Simulation summary

revPBE+D3(BJ) gives the Au-Cd compound AuCd₄ (#68) a lowest Γ-point phonon frequency excluding acoustic modes (imaginary reported as negative) of -25.89 cm-1. DFT (PBEsol) predicts that LaYB₆C₆ (#160) ((0001)-plane biaxial strain: +2%) has a volume of 9.8 Å³ per atom. DFT (PBE) gives MgMn₂Se₄ (magnesium manganese selenide) (#227) (NM calculation) a calculated bandgap energy of 0.00 eV. HSE06@PBE predicts that brucite-type CdH₂O₂ has a calculated smallest direct gap of 3.737 eV. PET-OMat-S (machine-learned potential) gives the Mn-Pd-Ni compound Mn₂Pd₃Ni₃ (#99) a volume of 13.2 Å³ per atom. DFT (r2SCAN) gives 1T-TiSe₂ ((0001) in-plane biaxial strain of +1.5%, no out-of-plane cell relaxation) a DOS near EF (about ±0.2 eV) of 0.216 states/eV per atom and a ⟨vF⟩ of 3.544 10⁵ m/s. Experiment gives MnPtSb (C1b, F-43m) a density of 10.38 g/cm³ (slowly cooled from 850 C, ordered). DFT (PBEsol) predicts that MnPtSb (manganese platinum antimonide) (#129) has a density of 10.44 g/cc and an average nearest-neighbor distance ⟨dNN⟩ of 2.665 Å. DFT (r2SCAN) gives TiHf₂NbC₄ (titanium hafnium niobium carbide) (#12) ((100)-plane biaxial strain: +0.8%) a volume of 11.7 Å³ per atom. PET-OMat-S (machine-learned potential) predicts that GaAl₅N₆ (gallium aluminum nitride) (#187) (remark: without LO-TO splitting) has an ω_max(Γ) of 719 cm-1. DFT-LDA gives NbReS₂Se₂ (#156) a formation energy per atom of -0.71 eV atom⁻¹. DFT-LDA gives the Ni-In compound Ni₂In₃ (#164) ((0001)-plane biaxial strain: -1%) (remark: doubtful) a strain energy per atom of 2.178 meV/atom. PET-OMat-S (machine-learned potential) predicts that the Fe-Co-Pd compound Fe₂Co₃Pd₃ (#115) has a formation energy per atom of 0.00 eV atom⁻¹. When LiCoO2 (R-3m) is measured, the volume is 8.06 Å³/atom (diffraction). DFT (PBE) predicts that layered LiCoO₂ has a volume of 8.2 Å³ per atom. r2SCAN+rVV10 predicts that VSn₃S₇Se (#156) has a magnetization M of 0.08 Bohr magnetons per atom. DFT (PBE) predicts that InGaAl₄N₆ (indium gallium aluminum nitride) (#8) (remark: doubtful: it includes the strain energy of another functional's geometry) has a formation energy per atom of -0.97 eV atom⁻¹. DFT (PBE) predicts that TiNbCGe (#160) has a volume of 14.2 Å³ per atom.